DFT results

rhombohedral ordered Mg0.875Cd0.125O (space group R-3m, rhombohedral)
functional: r2SCAN meta-GGA
ρ_calc: 4.385 g/cm³
average nearest-neighbour interatomic distance: 2.119 Å
a-axis lattice constant: 3.006 Å
lattice constant c: 59.60 Å
mean bond length between the Cd site and its 6 nearest neighbours: 2.320 Å

orthorhombic Ag2TiS2Te (space group Cmc2_1, orthorhombic)
functional: HSE06 hybrid DFT
ρ_calc: 4.895 g/cm³
average nearest-neighbour interatomic distance: 2.401 Å
a-axis lattice constant: 11.90 Å
unit cell dimension b: 7.335 Å
lattice constant c: 7.079 Å
mean bond length between the Ti site and its 2 nearest neighbours: 2.208 Å

orthorhombic Ag7Ga (space group Fmmm, orthorhombic)
functional: r2SCAN meta-GGA
ρ_calc: 10.02 g/cm³
average nearest-neighbour interatomic distance: 2.855 Å
a-axis lattice constant: 5.794 Å
unit cell dimension b: 8.176 Å
lattice constant c: 11.54 Å
mean bond length between the Ga site and its 12 nearest neighbours: 2.879 Å

hexagonal MgPtGa (space group P-6m2, hexagonal)
functional: r2SCAN meta-GGA
ρ_calc: 9.828 g/cm³
average nearest-neighbour interatomic distance: 2.647 Å
a-axis lattice constant: 4.348 Å
lattice constant c: 2.983 Å
shortest interatomic distance involving Pt: 2.511 Å

tetragonal MgAg2SnSe4 (space group I-42m, tetragonal)
functional: r2SCAN meta-GGA
ρ_calc: 5.117 g/cm³
average nearest-neighbour interatomic distance: 2.587 Å
a-axis lattice constant: 5.936 Å
lattice constant c: 12.43 Å
mean bond length between the Mg site and its 4 nearest neighbours: 2.598 Å

tetragonal strontium copper oxychloride (space group I4/mmm, tetragonal)
functional: r2SCAN meta-GGA
ρ_calc: 4.577 g/cm³
average nearest-neighbour interatomic distance: 2.418 Å
a-axis lattice constant: 3.962 Å
lattice constant c: 15.79 Å
mean bond length between the Sr site and its 4 nearest neighbours: 2.606 Å
experiment: a = 3.975, c = 15.618 Å (diffraction)

rhombohedral Ti2W2C3 (space group R-3m, rhombohedral)
functional: r2SCAN meta-GGA
ρ_calc: 10.33 g/cm³
average nearest-neighbour interatomic distance: 2.119 Å
a-axis lattice constant: 3.068 Å
lattice constant c: 29.54 Å
mean bond length between the W site and its 6 nearest neighbours: 2.189 Å

rhombohedral HgBe4Se2Te3 (space group R3m, rhombohedral)
functional: HSE06 hybrid DFT
ρ_calc: 5.748 g/cm³
average nearest-neighbour interatomic distance: 2.391 Å
a-axis lattice constant: 3.958 Å
lattice constant c: 49.65 Å
mean bond length between the Be site and its 4 nearest neighbours: 2.395 Å

Mg3N2 (space group P-3m1)
functional: r2SCAN meta-GGA
ρ_calc: 2.931 g/cm³
average nearest-neighbour interatomic distance: 2.120 Å
a-axis lattice constant: 3.415 Å
lattice constant c: 5.659 Å
Mg-site bond distance averaged over the first neighbor shell: 2.229 Å
experiment: Mg3N2 (body-centred cubic, Ia-3): density 2.71 g/cm³

MnFe4Pt2Ni (space group Pm)
functional: r2SCAN meta-GGA
ρ_calc: 11.46 g/cm³
average nearest-neighbour interatomic distance: 2.581 Å
a-axis lattice constant: 5.363 Å
unit cell dimension b: 7.360 Å
lattice constant c: 8.381 Å
conventional-cell β: 107.1 degrees

tetragonal AlMnPd6 (space group P4/mmm, tetragonal)
functional: DFT (PBEsol)
ρ_calc: 10.50 g/cm³
average nearest-neighbour interatomic distance: 2.717 Å
a-axis lattice constant: 5.448 Å
lattice constant c: 3.840 Å
mean bond length between the Al site and its 12 nearest neighbours: 2.718 Å

hexagonal TaTiPtAl3 (space group P-6m2, hexagonal)
functional: r2SCAN meta-GGA
ρ_calc: 9.040 g/cm³
average nearest-neighbour interatomic distance: 2.633 Å

In4BNP4 (space group R3m)
functional: r2SCAN meta-GGA
ρ_calc: 4.867 g/cm³
average nearest-neighbour interatomic distance: 2.270 Å
a-axis lattice constant: 3.862 Å
lattice constant c: 48.18 Å
In-site bond distance averaged over the first neighbor shell: 2.421 Å

monoclinic In3Ga4AlSb8 (space group Pm, monoclinic)
functional: r2SCAN meta-GGA
ρ_calc: 5.382 g/cm³
average nearest-neighbour interatomic distance: 2.694 Å
a-axis lattice constant: 7.334 Å
unit cell dimension b: 4.441 Å
lattice constant c: 15.39 Å
conventional-cell β: 90.00 degrees

MoPt2 (space group P6/mmm)
functional: r2SCAN meta-GGA
ρ_calc: 17.50 g/cm³
average nearest-neighbour interatomic distance: 2.609 Å
a-axis lattice constant: 4.465 Å
lattice constant c: 2.671 Å
mean bond length between the Pt site and its 11 nearest neighbours: 2.772 Å

cubic Zn6TiO8 (space group Fm-3m, cubic)
functional: HSE06 hybrid DFT
ρ_calc: 6.014 g/cm³
average nearest-neighbour interatomic distance: 2.055 Å
mean bond length between the Zn site and its 6 nearest neighbours: 2.145 Å

tetragonal Mg2Co2Pb (space group P4/mbm, tetragonal)
functional: DFT (PBEsol)
ρ_calc: 7.332 g/cm³
average nearest-neighbour interatomic distance: 2.508 Å
a-axis lattice constant: 6.406 Å
lattice constant c: 4.124 Å
mean bond length between the Pb site and its 4 nearest neighbours: 2.539 Å

monoclinic IrAsO4 (space group C2/c, monoclinic)
functional: r2SCAN meta-GGA
ρ_calc: 7.729 g/cm³
average nearest-neighbour interatomic distance: 1.881 Å
a-axis lattice constant: 11.71 Å
unit cell dimension b: 4.689 Å
lattice constant c: 5.263 Å
conventional-cell β: 100.0 degrees

trigonal V6Pb2O (space group P-3m1, trigonal)
functional: DFT (PBEsol)
ρ_calc: 9.521 g/cm³
average nearest-neighbour interatomic distance: 2.171 Å
a-axis lattice constant: 5.772 Å
lattice constant c: 4.449 Å
V-site bond distance averaged over the first neighbor shell: 1.983 Å

trigonal Cr2Fe (space group P-3m1, trigonal)
functional: DFT (PBEsol)
ρ_calc: 8.039 g/cm³
average nearest-neighbour interatomic distance: 2.381 Å
a-axis lattice constant: 4.002 Å
lattice constant c: 2.381 Å
shortest interatomic distance involving Fe: 2.381 Å

Fe2Au6Ag (space group C2/m)
functional: DFT (PBEsol)
ρ_calc: 16.23 g/cm³
average nearest-neighbour interatomic distance: 2.778 Å
a-axis lattice constant: 8.850 Å
unit cell dimension b: 3.995 Å
lattice constant c: 8.496 Å
conventional-cell β: 107.3 degrees

rhombohedral ordered GaTe0.25Se0.75 (space group R3m, rhombohedral)
functional: HSE06+D3
ρ_calc: 5.038 g/cm³
average nearest-neighbour interatomic distance: 2.477 Å
a-axis lattice constant: 7.679 Å
lattice constant c: 24.92 Å

orthorhombic Mg2HgSnSe4 (space group Pmm2, orthorhombic)
functional: DFT (PBEsol)
ρ_calc: 6.273 g/cm³
average nearest-neighbour interatomic distance: 2.755 Å
a-axis lattice constant: 3.992 Å
unit cell dimension b: 5.589 Å
lattice constant c: 8.112 Å
mean bond length between the Hg site and its 6 nearest neighbours: 2.906 Å

Ruddlesden-Popper Sr2HfO4 (space group I4/mmm, tetragonal)
functional: HSE06 hybrid DFT
ρ_calc: 6.552 g/cm³
average nearest-neighbour interatomic distance: 2.156 Å
a-axis lattice constant: 4.079 Å
lattice constant c: 12.73 Å
mean bond length between the Sr site and its 9 nearest neighbours: 2.784 Å